DFT results

When C15 CaPd2 (external pressure of 6 GPa) is calculated with AM05, the D(E) averaged from about 0.2 eV below to about 0.2 eV above E_F is 0.571 states/eV per atom.

We ran PBE on Cu2NiO3 (P42/mmc) (ε_[110] = +1.2%, uniaxial) and found that its D(E) averaged from about 0.4 eV below to about 0.4 eV above E_F is 0.635 states/eV per atom, its E_strain is 0.178 meV atom⁻¹ and its σ_uniaxial (tensile > 0) is 0.595 GPa.

When PtCo3Si4 (Amm2) is calculated with PBEsol, the atomic volume is 11.8 Å³/atom.

When InVN2Cl2 (Cm) is calculated with PET-MAD-S 1.6+D3(BJ) (machine-learned potential) (remark: without LO-TO splitting), the highest phonon wavenumber at q = 0 (without LO–TO splitting) is 856 cm⁻¹.

When antifluorite K2O (Fm-3m) (+1.6% uniaxial strain along [111], other dimensions held) is calculated with LDA (remark: without LO-TO splitting), the highest phonon wavenumber at q = 0 (without LO–TO splitting) is 235 cm⁻¹.

We ran r2SCAN on ordered GaP0.25As0.75 (Pmm2) (fixed Al4PAs3 cell) and found that its theoretical direct band gap is 0.965 eV. When GaP0.25As0.75 (alloy, F-43m) is measured, the band gap is 1.72 eV (film, photoluminescence).

We ran r2SCAN on 8H-ZnS (P63mc) (-0.8% biaxial strain in the (0001) plane) and found that its cell length a is 3.779 Å, its c lattice constant is 25.02 Å, its density is 4.184 g/cm^3, its average nearest-neighbor distance is 2.323 Å, its shortest center-to-vertex distance in the Zn coordination polyhedron is 2.323 Å and its maximum first-shell bond length around zinc is 2.331 Å. In experiments on unstrained ZnS (8H, P63mc), a = 3.82, c = 24.96 Å. In experiments on unstrained ZnS (α, P63mc), the density is 4.087 g/cm³.

When TaCo3 (R-3m) is calculated with PBE, the D(E) averaged from about 0.4 eV below to about 0.4 eV above E_F is 1.121 states/eV per atom.